DFT results

Pb3SnO (space group Pm-3m) | PBEsol | mean atomic volume 25.0 A^3/atom
Mo<sub>2</sub>NbP<sub>4</sub>Ta (space group Amm2) | r2SCAN | mean atomic volume 15.1 A^3/atom
niobium gold copper silicide Nb2AuCuSi4 (space group #115) | PBEsol | mean atomic volume 14.6 A^3/atom
body-centered cubic Nb | WC | mean atomic volume 17.5 A^3/atom; vs measured: volume 18.07 Å³/atom (diffraction)